crystal; symmetry; system; method; remark; result; experimental value
In2TiF6 (indium titanium fluoride); C2/m; sulfur incorporated on the fluorine sublattice (site 1 of 2), 1 in 18; GGA-PBEsol; doubtful; net spin magnetisation per cell 0.981 Bohr magnetons; -
intermetallic NbWMo3 (110) surface; I4mm; 8.9 Å film; r²SCAN; -; "mean nearest-neighbor separation 2.652 Å; film thickness measured between the outermost atomic centers 6.814 Å; minimum nearest-neighbour distance 2.619 Å"; -
L10 FeNi; P4/mmm; -; r²SCAN; -; net magnetic moment μ 1.77 μ_B/atom; Fe0.5Ni0.5 (alloy, Fm-3m): saturation moment per atom 1.65 μB (magnetisation)
Bi2S2Se; R-3m; two-dimensional crystal, 1 layer; rVV10; -; cleavage energy E_cl 0.38 J/m2; -
L21 GaFe2Ti; -; neutral gallium on the titanium site, 32-atom cell; BEEF-vdW; doubtful; net spin magnetisation per cell 7.509 Bohr magnetons; -
intermetallic NiCu3Al; R3m; -; MS1; doubtful: it includes the strain energy of another functional's geometry; ΔE_f 0.00 eV per atom; -
intermetallic CrMn5; Amm2; -; MEAM (force field); -; Debye temperature (elastic) 321.6 K; -
Sc2CuAuGa2; Pmc21; -; DFT-LDA; doubtful: it includes the strain energy of another functional's geometry; ΔE_f -0.65 eV per atom; -
LaZrAs (lanthanum zirconium arsenide); P4/nmm; (001) surface plane, 8.2 Å film; PET-MAD-S 1.6 (machine-learned potential); -; surface formation energy 0.69 J/m2; -
intermetallic MnNi2Zn; I4/mmm; -; PET-OMat-S (machine-learned potential); -; lowest optical phonon frequency at Γ (imaginary shown as negative) 179.9 cm^-1; -
intermetallic Co3GaAl3; R-3m; -; OFR2; -; net magnetic moment μ 0.13 μ_B/atom; -
intermetallic Mg8Bi (001) surface; I4/mmm; 8.9 Å film; GGA-PBEsol; -; calculated band gap 0.00 eV; -
intermetallic Sr2Ca2MgIn3; R3m; -; HSE12s+SOC; -; atomic volume 31.8 Å³ per atom; -
CsGeTaS5; P-1; (100) surface, 13.2 Å film; HSE12; -; E_vac − E_VBM 6.08 eV; -
Ag2GeS2Te; Cmc21; -; GGA-PBEsol; -; atomic volume 24.3 Å³ per atom; -
zinc(II) bromide (110) surface; I-42d; 6.1 Å film; GGA-PBEsol; -; E_vac − E_VBM 6.98 eV; -
La2PtPdP2; P-6m2; As substituting for P (next to 3 Pd), 1 in 8; HSE; -; density of electronic states g(E) within roughly 0.4 eV on either side of the Fermi level 0.245 states/eV per atom; -
intermetallic Ru4Ir4Ni (001) surface; I4/mmm; 3.8 Å film; MACE-MPA-0 (machine-learned potential); -; surface formation energy 2.61 J/m2; -
Mg4Rh2AuCu; R-3m; neutral Mg vacancy (14-fold site), 32-atom cell, from the pure elements; r2SCAN+SOC; doubtful: it includes the strain energy of another functional's geometry; formation energy 2.49 eV; -
intermetallic BaGaAl (100) surface; P4/nmm; 11.1 Å film; r²SCAN; -; "mean nearest-neighbor separation 2.913 Å; film thickness measured between the outermost atomic centers 9.428 Å; minimum nearest-neighbour distance 2.676 Å"; -
BaZrWN4 (barium zirconium tungsten nitride); P21/m; neutral tungsten on the zirconium site, 28-atom cell; HSE; -; "calculated largest gap near E_F 1.627 eV; calculated occupied-unoccupied gap 1.144 eV"; -
intermetallic Sr5Au2Ga; Fmmm; neutral gallium-site vacancy, 32-atom cell, from the pure elements; PET-OMat-S (machine-learned potential); -; formation energy 1.08 eV; -
AgMnSnSe4 (silver manganese tin selenide); Imma; neutral manganese-site vacancy, 28-atom cell; r²SCAN; -; "density of electronic states g(E) within roughly 0.4 eV on either side of the Fermi level 0.378 states/eV per atom; spin polarization near the Fermi level 18.19 %; net spin magnetisation per cell 9.076 Bohr magnetons; maximum spin magnetic moment on a single atom 3.560 Bohr magnetons"; -
intermetallic TaRu3Co2Al4 (010) surface; Amm2; 6.3 Å film; r²SCAN; doubtful; workfunction 4.76 eV; -